C4H9Cl2N3Pt (C2/c): calculated and measured properties

Volume. Calculations give 10.89 Å³/atom with r2SCAN+rVV10. In the lab it is 11.33 Å³/atom (120 K, diffraction).